DFT results

We ran hybrid DFT (HSE06) on CrAlGa3 in R-3m and found that its calculated bandgap is 0.0 eV.
When GeNi<sub>2</sub> in P6<sub>3</sub>/mmc (+2% biaxial strain in the (0001) plane, other dimensions held) is calculated with DFT-LDA, the calculated bandgap is 0.0 eV.
We ran DFT (r2SCAN) on AlIn<sub>2</sub>P<sub>2</sub>Sb in P3m1 (on the lattice of In2AlP2As) and found that its calculated bandgap is 1.0 eV.
We ran DFT-LDA on ZrTa2Mo6 in P-31m and found that its calculated bandgap is 0.0 eV.
When O<sub>10</sub>Pb<sub>4</sub>Zr<sub>3</sub> in I4/mmm is calculated with mTASK, the calculated bandgap is 3.6 eV.
We ran DFT-LDA on chalcopyrite AgAlS2 in I-42d (at 0.5 GPa) and found that its calculated bandgap is 1.8 eV. As measured, AgAlS2 (I-42d) at ambient pressure has a band gap of 3.13 eV (single crystal, room-temperature gap).
We ran r2SCAN+rVV10 on 1T-Te<sub>2</sub>V in P-3m1 (-3% biaxial strain in the (0001) plane) and found that its calculated bandgap is 0.0 eV.
When CsO<sub>3</sub>RbSn<sub>2</sub> in R-3m is calculated with WC, the calculated bandgap is 1.1 eV.
When Mg2STe in R3m is calculated with DFT (PBEsol), the calculated bandgap is 1.4 eV.
When O<sub>2</sub>Sn in Cc is calculated with hybrid DFT (HSE06), the calculated bandgap is 4.0 eV. When O2Sn (rutile, P42/mnm) is measured, the band gap is 3.8 eV (powder, UV-vis-NIR diffuse reflectance).
When CaMgO<sub>8</sub>Ti<sub>4</sub> in Amm2 is calculated with GFN1-xTB (tight binding), the calculated bandgap is 0.0 eV.
We ran HISS+SOC on C<sub>2</sub>MgO<sub>6</sub>Sr in R-3 (+1% biaxial strain in the (0001) plane) and found that its calculated bandgap is 8.1 eV.
We ran WC on CdHg<sub>2</sub>Te<sub>4</sub>Zn in R3m and found that its calculated bandgap is 0.0 eV.
We ran HSE03 on Cs<sub>2</sub>I<sub>3</sub>K in P-3m1 and found that its calculated bandgap is 4.6 eV.
We ran TM on Al2In2N2PAs in Pmm2 (+1% biaxial strain in the (100) plane) and found that its calculated bandgap is 0.0 eV.
When CdS in Pmmn is calculated with HISS, the calculated bandgap is 2.7 eV. When CdS (phase not stated) is measured, the band gap is 2.42 eV (direct, bulk).
When LiO<sub>4</sub>RbW in I-4 (on the lattice of CsLiWO4) is calculated with hybrid DFT (HSE06), the calculated bandgap is 6.1 eV.
When GeO<sub>4</sub>Sr<sub>2</sub> in I4/mmm (+1.5% biaxial strain in the (001) plane) is calculated with WC, the calculated bandgap is 2.6 eV.
We ran HISS on GeLa in Pnma (on the lattice of ZrGe) and found that its calculated bandgap is 0.0 eV.
We ran DFT (r2SCAN) on MgLu3O in Pm-3m (+2% biaxial strain in the (111) plane) and found that its calculated bandgap is 0.0 eV.
When C<sub>6</sub>Si<sub>5</sub>Sn in P3m1 is calculated with hybrid DFT (HSE06), the calculated bandgap is 1.6 eV.
When Au<sub>2</sub>HfPt in P4/mmm is calculated with HSE12s, the calculated bandgap is 0.0 eV.
We ran HSEsol on CuInSc in P6<sub>3</sub>/mmc and found that its calculated bandgap is 0.0 eV.
When CsRbLi2Hg2Se4 in Cmm2 is calculated with GW (G₀W₀@PBEsol), the calculated bandgap is 3.2 eV.
We ran mBEEF on Al<sub>4</sub>As<sub>4</sub>BN in R3m (on the lattice of Al4BNP4) and found that its calculated bandgap is 0.3 eV.
When GaS in Pnnm is calculated with r2SCAN0, the calculated bandgap is 3.5 eV. In experiments on GaS (phase not stated), the band gap is 2.5 eV (indirect, bulk).
When Ba<sub>6</sub>Bi<sub>3</sub>Br<sub>2</sub>I in C2/m (on the lattice of Sr6Bi3IBr2) is calculated with SCAN, the calculated bandgap is 0.6 eV.
When Hg<sub>2</sub>MgTe<sub>6</sub>Zn<sub>3</sub> in P3m1 (-1.2% uniaxial strain along [0001]) is calculated with vdW-DF3-opt1, the calculated bandgap is 0.3 eV.
When Mg<sub>3</sub>STe<sub>2</sub> in Cc (at 1.5 GPa) is calculated with DFT-LDA, the calculated bandgap is 2.2 eV.
We ran rVV10 on BaFeRhP2 in I-4m2 and found that its calculated bandgap is 0.0 eV.
When Ga<sub>2</sub>SnSrZn in Imm2 is calculated with HISS, the calculated bandgap is 0.0 eV.
When Ag<sub>2</sub>S<sub>2</sub>Sr in I4/mmm (on the lattice of BaAg2S2) is calculated with DFT (PBEsol), the calculated bandgap is 0.3 eV.